Computed values

We ran r²SCAN on Al6Rh5Fe (space group Immm, #71) and found that its shear modulus is 126 GPa and its Young's modulus is 313 GPa.
We ran r²SCAN on LiAg3In (space group R-3m) and found that its shear modulus is 15 GPa and its Young's modulus is 42 GPa.
We ran r²SCAN on boron carbide (B13C2) and found that its shear modulus is 165 GPa and its Young's modulus is 399 GPa. In experiments on it, the shear modulus is 203 GPa and the Young's modulus is 475 GPa.
We ran r2SCAN+rVV10 on GaY6S4 (space group Cmcm, #63) and found that its shear modulus is 43 GPa and its Young's modulus is 111 GPa.
When Y2CaO2 (space group I4/mmm, #139) is calculated with r2SCAN+rVV10, the shear modulus is 25 GPa and the Young's modulus is 64 GPa.
We ran r²SCAN on zinc aluminum telluride (space group I-4, #82) and found that its shear modulus is 22 GPa and its Young's modulus is 54 GPa.
We ran r²SCAN on Rh7Nd3Sb4 (space group C2/m, #12) and found that its shear modulus is 53 GPa and its Young's modulus is 141 GPa.
When MoW6Ta3 (space group P4/mmm, #123) is calculated with r²SCAN, the shear modulus is 123 GPa and the Young's modulus is 322 GPa.
We ran r²SCAN on Ir3Ni4 (space group I4/mmm, #139) and found that its shear modulus is 135 GPa and its Young's modulus is 345 GPa.
When RuInSr2O6 (space group C2/m, #12) is calculated with r²SCAN, the shear modulus is 57 GPa and the Young's modulus is 154 GPa.
When Zr4PbC2 (space group Cmcm) is calculated with r²SCAN, the shear modulus is 88 GPa and the Young's modulus is 221 GPa.
We ran r²SCAN on InAg5Mg4 (space group R-3m, #166) and found that its shear modulus is 30 GPa and its Young's modulus is 79 GPa.
When Sc2Sr3O6 (space group I4/mmm, #139) is calculated with r²SCAN, the shear modulus is 55 GPa and the Young's modulus is 141 GPa.
We ran r²SCAN on Fe3CrZr2 (space group Amm2, #38) and found that its shear modulus is 73 GPa and its Young's modulus is 181 GPa.
We ran r²SCAN on MnHfSb2 (space group P-3m1, #164) and found that its shear modulus is 42 GPa and its Young's modulus is 105 GPa.
When CsSbSe2 (space group P21/c, #14) is calculated with r2SCAN+rVV10, the shear modulus is 9 GPa and the Young's modulus is 23 GPa.